Computed values

crystal; space group; system; lab value; theory; remark; result
TaZrW2; P2/m; -; -; PBEsol; -; "D(E) averaged from about 0.2 eV below to about 0.2 eV above EF 1.084 states/eV per atom; mean Fermi speed 4.419 10⁵ m/s"
In2TeSe; Cm; Cm-type order, 41% pairs of dissimilar atoms; -; PBE+D3(BJ); -; "mass per unit volume 5.594 g cm⁻³; mean nearest-neighbour (NN) spacing 2.726 Å; lattice constant a 21.71 Å; length of lattice vector b 4.187 Å; c lattice constant 8.876 Å; β angle of the conventional unit cell 105.7 deg"
Sb4Se3Te3; -; two-dimensional crystal, under an in-plane biaxial strain of -1.5%; -; PBEsol; -; calculated band gap 0.26 eV
antimony telluride (Sb2Te3); R-3m; ε_biax = -4.5% in the (0001) plane; unstrained Sb2Te3 (rhombohedral, R-3m): highest zone-centre phonon 165 cm⁻¹ (Raman spectroscopy); MACE-MPA-0+D3(BJ) (machine-learned potential); without LO-TO splitting; maximum zone-center phonon frequency (no LO-TO splitting) 184 1/cm
SnSi4C5; R3m; -; -; PBEsol; -; calculated min. direct gap 1.967 eV
Pb3Cd2Se5; C2/m; ε_biax = +1% in the (001) plane; -; WC; -; calculated min. direct gap 1.174 eV
CaMnBO4; Ccc2; -; -; PBE+U; -; V/N 14.0 Å³ per atom
YRe2SiC; Cmcm; under +1.2% shear between [010] and [001]; -; PBEsol; -; "mean nearest-neighbour (NN) spacing 2.195 Å; shortest Y–neighbor distance in the first coordination shell 2.699 Å; longest center-to-vertex distance in the Y coordination polyhedron 2.707 Å"
NaLiAs2Se4; Cm; -; -; PBEsol; -; conduction-band effective mass 0.13 mₑ
CuIn4; I4/mmm; -3% uniaxial strain along [100]; -; r2SCAN; -; D(E) averaged from about 0.2 eV below to about 0.2 eV above EF 0.406 states/eV per atom
rhombohedral lanthanum aluminate; R-3c; uniaxially strained by +2.25% along [11-20], zero transverse strain; -; PBEsol; doubtful; hole conductivity effective mass (directional harmonic mean) 1.059 mₑ
SnZnO2; R3m; -; -; MACE-MPA-0 (machine-learned potential); -; V/N 15.7 Å³ per atom
magnesium germanium nitride (MgGeN2); P2_1/c; ε_biax = -1% in the (010) plane; -; PBE; -; conduction-band effective mass 0.24 mₑ
Mn2PtPd3Ni6; Pmm2; -; -; MACE-MPA-0 (machine-learned potential); -; lowest Γ-point phonon frequency excluding acoustic modes (imaginary reported as negative) 76.24 1/cm
K3ClI2; P-3m1; ε_biax = +2.4% in the (11-20) plane; -; PBE0; -; calculated band gap 5.33 eV
Hf6BSnSi; P-6; at the lattice parameters of Ti6BSnSi; -; WC; -; D(E) averaged from about 0.2 eV below to about 0.2 eV above EF 0.604 states/eV per atom
Ti3C2; R3m; -; -; PBE; doubtful; D(E) averaged from about 0.2 eV below to about 0.2 eV above EF 0.462 states/eV per atom
Zn5SSe4; R3m; ε_biax = +1% in the (0001) plane; -; Stillinger-Weber (force field); -; V/N 22.5 Å³ per atom
HfTa2NbC4; Cm; ε_biax = -1.5% in the (001) plane; -; r2SCAN; -; "D(E) averaged from about 0.2 eV below to about 0.2 eV above EF 0.291 states/eV per atom; strain energy Es 11.73 meV per atom; direction-averaged in-plane stress σip (positive for tension) -11.11 GPa"
Mg2Hg2SeTe3; Cm; -; -; LDA; doubtful: it includes the strain energy of another functional's geometry; formation enthalpy -0.50 eV atom⁻¹
WMoSe6; P4/mmm; -; -; PBE; -; V/N 30.3 Å³ per atom
Sn2Ge2SeS2Te; P1; -; -; PBEsol; -; conduction-band effective mass 0.41 mₑ
GeSc2Se2Te2; I-4m2; ε_biax = +1% in the (001) plane; -; PBEsol; -; "strain energy Es 2.045 meV per atom; direction-averaged in-plane stress σip (positive for tension) 1.472 GPa"
TaWTe8; P422; -; -; r2SCAN; -; formation enthalpy -0.10 eV atom⁻¹
tantalum pentoxide (Ta2O5); Pmmn; ε_biax = +1% in the (100) plane; unstrained Ta2O5 (Amm2): band gap 4.0 eV (powder, diffuse reflectance); PBEsol; -; calculated min. direct gap 2.916 eV
SnGeO4; Pnc2; -; -; LAK; doubtful: it includes the strain energy of another functional's geometry; formation enthalpy -1.89 eV atom⁻¹
Cs2Pb2F3Br3; Pmm2; -; -; PBEsol; -; calculated min. direct gap 2.837 eV
CdSiMoO6; P312; +2.4% uniaxial strain along [1-100]; -; BLYP; -; V/N 12.2 Å³ per atom
FeNiC2O6; R-3; -; -; MACE-MPA-0 (machine-learned potential); not the ground state; V/N 9.7 Å³ per atom
Sr2ZnS3; Pnma; +2.4% biaxial strain in the (001) plane; Sr2ZnS3 (Pnma): a = 8.458, b = 4.069, c = 16.401 Å (powder, on the paper's own axes); PBE; -; "lattice constant a 8.741 Å; length of lattice vector b 4.192 Å; c lattice constant 16.22 Å; mass per unit volume 3.764 g cm⁻³; mean nearest-neighbour (NN) spacing 2.584 Å; shortest S–neighbor distance in the first coordination shell 2.335 Å"
In3GaN2As2; P-4m2; biaxially strained by +2% in the (100) plane, cell otherwise fixed; -; PBE+D3; -; D(E) averaged from about 0.4 eV below to about 0.4 eV above EF 0.186 states/eV per atom
TiIr3Al8; Cmmm; -; -; SCAN; doubtful: it includes the strain energy of another functional's geometry; formation enthalpy -0.62 eV atom⁻¹